Formula; Symmetry; Theory; Result; observed
GaIn2Pd4Ca; No. 166; DFT-r2SCAN; volume 18.0 Å³/atom; -
Sc2ZrRu; Immm; DFT-r2SCAN; "colour CIELAB (L*) 77; colour CIELAB (a*) 0.00; colour CIELAB (b*) 3; colour CIELAB (C*) 3"; -
Au5Sb; P4/mmm; DFT-r2SCAN; "width of hyperbolic range 0.00 eV; mean interband ε2 from 800 to 2500 nm 58"; -
InIr2Ca6; No. 71; DFT-r2SCAN; formation energy -0.39 eV/atom; -
Li4NiV3P4O16; No. 6; r2SCAN+U; "energy above hull 32 meV/atom; density 3.58 g/cm³"; -
MnP2O7; P-1; r2SCAN+U; "effective density of valence states at 300 K 2.7e+20 per cm³; distance to the next valence band of its spin 0.01 eV; distance to the valence top of the other spin 0.10 eV"; -
Sr4RaCl10; No. 166; r2SCAN+rVV10; formation energy -2.92 eV/atom; -
Ca3Pd7Au2; R-3m; DFT-r2SCAN; calculated band gap 0.00 eV; -
Ga3AuCa3Ge2; No. 189; DFT-r2SCAN; mean interband ε2 from 800 to 2500 nm 21; -
Bi2Sr6ON; No. 225; r2SCAN+rVV10; states at Fermi level with spin-orbit coupling 0.23 per eV per atom; -
C9H5NO3; No. 60; r2SCAN+SOC; "valence spin splitting 0.00 meV; valence spin splitting coefficient α 0.00 eV Å; conduction spin splitting 0.00 meV; conduction spin splitting coefficient α 0.00 eV Å"; -
IrPtBa2N2; No. 47; DFT-r2SCAN; "elastic constant (C11) 326 GPa; elastic constant (C12) 47.1 GPa; elastic constant (C13) 46.0 GPa; elastic constant (C22) 260 GPa; elastic constant (C23) 60.7 GPa; elastic constant (C33) 132 GPa"; -
AgCu4Gd; No. 216; DFT-r2SCAN; "unscreened plasma energy of free electrons 3.34 eV; lowest plasmon 10.27 eV; plasmonic quality −ε1/ε2 at 633 nm 0.29; sunlight absorbed by an opaque piece 38 %; daylight through a 10 nm film 27 %; mean interband ε2 from 800 to 2500 nm 34"; -
Al3Tb; No. 166; DFT-r2SCAN; "shear modulus 55.7 GPa; Young's modulus 135 GPa; Poisson ratio 0.21; density 5.13 g/cm³; hydrostatic bulk modulus 75.6 GPa; universal anisotropy index 0.41"; Al3Tb (hexagonal): density = 5.124 g/cm³ (X-ray density)
Pd12Mn3Sb; No. 123; DFT-r2SCAN; states at the Fermi level 0.60 per eV per atom; -
C6H16Br2GeP2; No. 15; r2SCAN+rVV10; volume 11.1 Å³/atom; volume = 11.41 Å³/atom (120 K, diffraction)
Ca3ZnGa2; P4/mmm; DFT-r2SCAN; "permittivity at 633 nm (ε1) -8.4; permittivity at 633 nm (ε2) 9.1"; -
TlCdO5P; No. 15; r2SCAN shifted to the HSE06 gap; "refractive index at long wavelengths 1.88; electronic permittivity 3.55; refractive index at 589 nm 1.92; birefringence at long wavelengths 0.108; birefringence at 589 nm 0.119; Abbe number 30"; -
VPO5H; No. 15; r2SCAN+U; "effective density of valence states at 300 K 1.6e+21 per cm³; distance to the next valence band of its spin 0.04 eV; distance to the valence top of the other spin 0.76 eV"; -
ordered Sr0.75Ca0.25Al2; No. 156; DFT-r2SCAN; "permittivity at 633 nm (ε1) -4.9; permittivity at 633 nm (ε2) 15"; -
demicheleite-(I) (BiSI); No. 62; r2SCAN+rVV10; "gap slope with pressure -49.9 meV/GPa; calculated gap slope with log volume 1.03 eV; calculated least direct gap slope with log volume 1.03 eV; hydrostatic bulk modulus 20.7 GPa"; -
Pb5Sn3Br16; Cm; r2SCAN+rVV10; "electrons per atom (filled shells, Pb 6s) 2.0; band centre from the valence band top (filled shells, Pb 6s) -6.85 eV; electrons per atom (filled shells, Pb 6p) 1.4; electrons per atom (filled shells, Sn 5s) 2.0; band centre from the valence band top (filled shells, Sn 5s) -4.80 eV; electrons per atom (filled shells, Sn 5p) 1.4"; -
Ga2Ru3La5; No. 199; DFT-r2SCAN; "plasma frequency 1.95 eV; rms Fermi velocity 2.24 ×10⁵ m/s; resistivity times mean free path 30.6 ×10⁻¹⁶ Ω m²"; -
YbRuIrGe2; I-4m2; DFT-r2SCAN; "interband ε2 (3 eV) 10; interband ε2 (5 eV) 9.4"; -